RbAsO2 (Pbcm): calculated and measured properties

Volume: calculated: MACE-MPA-0+D3(BJ) (machine-learned potential) 19.64 Å³/atom; r²SCAN 19.89 Å³/atom; PBE+D3(BJ) 19.56 Å³/atom; GGA-PBEsol 19.73 Å³/atom; r2SCAN+rVV10 19.03 Å³/atom; GGA-PBE 21.68 Å³/atom | lab: 19.13 Å³/atom (diffraction)